DFT results

With r²SCAN, with independent particles, we obtain for Ti2O (P42/mnm) a film's extinction coefficient k at 365 nm of 2.61 and a film's refractive index n at 365 nm of 2.22.

With a learned potential, at 300 K with vibrations, on a structure that the potential relaxed and DFT didn't, we obtain for TaSi2 (P6222) a volume at 300 K with vibrations by a learned potential of 14.50 Å³ per atom. When it is measured, the volume is 14.47 Å³/atom (diffraction).

With r2SCAN meta-GGA, we obtain for a monoclinic ZnSi2PN5(110) slab (Cm) a surface energy of 2.01 J/m2.

Calculations on cubic HfN2 (Pa-3) with r2SCAN meta-GGA yield a calculated band gap of 1.56 eV.

Calculations on tetragonal Ge3SiO8 (P-4) (bands: hse06, direction: fastest, kelvin: 300, field: 300, length: 50) with ensemble Monte Carlo (on r²SCAN's valleys corrected by HSE06) yield a maximum drift velocity of electrons of 1.76 10⁷ cm/s, a field at which electrons reach 90% of their maximum velocity of 670 kV/cm, a drift velocity of electrons at 300 kV/cm of 1.15 10⁷ cm/s, a mean energy of electrons at 300 kV/cm of 0.077 eV, a mean velocity of electrons over their first 50 nm at 300 kV/cm of 1.13 10⁷ cm/s and an electron mobility along the field by Monte Carlo of 88 cm²/(V s).

With r2SCAN meta-GGA, we obtain for an orthorhombic Sc2MoB5(111) slab (Cmcm) a work function of 3.86 eV.

With phonons alone in r²SCAN, at 300 K, we obtain for Hf3Ti2SnB8 (P-6m2) a mean free path of electrons at 300 K in r2SCAN of 26.7 nm.

With revTPSS, we obtain for Ti2FeRu (Fm-3m) a calculated band gap of 0.00 eV.

With HSE06 hybrid DFT, we obtain for tetragonal Cu2InBS4 (I-4) a formation energy of -0.53 eV/atom.

Calculations on hexagonal GaAlSi4As2 (P6_3mc) with HSE06 hybrid DFT yield a complexity factor of the electrons in HSE06 of 11.9, an electron mass in HSE06, in the lightest direction of 0.25 mₑ, an electron mass in HSE06, in the heaviest direction of 1.60 mₑ, a least vertical distance from the electrons' band to the next, near its edge, in HSE06 of 0.00 eV, an assured complexity factor of the electrons in HSE06 of 11.9 and an assured density-of-states mass of the electrons in HSE06 of 1.80 mₑ.

Calculations on tetragonal Hg3ZnS4 (I-42m) (temperature: 600, bands: hse06, carriers: electrons, doping: 19) with perturbation theory (r²SCAN) yield an electronic permittivity, as AMSET was given it of 8.8.

With HSE06 hybrid DFT, we obtain for Cu2CdSiTe2S2 (C2) a calculated least direct gap of 1.62 eV.